Simulation summary

| Compound | Symmetry | System | Functional | Remark | Result | observed |
|---|---|---|---|---|---|---|
| Ba₃CaSe₄ | Cmmm, orthorhombic | - | r²SCAN+rVV10 | - | calculated widest gap near the Fermi level 2.227 eV; calculated gap between filled and empty levels 2.227 eV | - |
| CsLi₂BiBr₆ | R-3, rhombohedral | Ge_Bi, 1 out of 4 | ωB97X | doubtful | calculated widest gap near the Fermi level 5.077 eV | - |
| 6H-zinc monosulfide | - | - | DFT-HSE06 | - | calculated widest gap near the Fermi level 3.428 eV; calculated gap between filled and empty levels 3.428 eV | band gap = 3.84 eV (6H) |
| Cs₂SrCdCl₆ | Fm-3m, cubic | neutral V_Cl, 30-atom simulation cell | DD-r²SCANH | - | calculated widest gap near the Fermi level 3.059 eV; calculated gap between filled and empty levels 2.792 eV; net spin moment of the cell 1 μB; largest spin moment on one atom 0.275 μB | - |
| KO₂Cl | Cmcm, orthorhombic | P_O, x_P = 12.5% | r²SCANh | - | calculated widest gap near the Fermi level 2.139 eV; calculated gap between filled and empty levels 2.139 eV; net spin moment of the cell 1 μB; largest spin moment on one atom 0.354 μB | - |
| Na₃InCl₆ | R3, rhombohedral | - | DFT-HSE06 | - | calculated widest gap near the Fermi level 5.126 eV; calculated gap between filled and empty levels 5.126 eV | - |
| InAl₄P₃Sb₂ | R3m, rhombohedral | - | DFT-HSE06 | - | calculated widest gap near the Fermi level 1.178 eV; calculated gap between filled and empty levels 1.178 eV | - |
| In2Al2PAs3 | Amm2 | Sn substituting for As (site 1 of 2), 1 in 12 | DFT-HSE06 | doubtful: the moment doesn't fit the electron count, so bands are partly filled on this k-mesh | calculated widest gap near the Fermi level 0.424 eV; calculated gap between filled and empty levels 0.000 eV; net spin moment of the cell 0.750 μB; largest spin moment on one atom 0.118 μB | - |
| BaRh₂F₁₂ | P-1, triclinic | neutral V_Rh, 30-atom simulation cell | HSE06+D3(BJ) | doubtful | calculated widest gap near the Fermi level 0.996 eV | - |
| In2GaAlP4 | Pm | neutral Ga vacancy (site 1 of 2), 32-atom cell | WC | - | calculated widest gap near the Fermi level 0.908 eV; calculated gap between filled and empty levels 0.000 eV | undoped Al0.25Ga0.25In0.5P (alloy, F-43m): band gap = 2.25 eV (disordered alloy, at direct-indirect crossover composition) |
| Cs3ReO4 | I-42m | Ba substituting for Cs (site 1 of 2), 1 in 12 | DFT-HSE06 | - | calculated widest gap near the Fermi level 1.889 eV; calculated gap between filled and empty levels 0.000 eV; net spin moment of the cell 1 μB; largest spin moment on one atom 0.402 μB | - |
| chalcopyrite cadmium tin diarsenide | I-42d, tetragonal | Si_Sn, 1 out of 10 | HISS+SOC | - | calculated widest gap near the Fermi level 0.715 eV; calculated gap between filled and empty levels 0.715 eV | undoped CdSnAs2 (I-42d): band gap = 0.26 eV |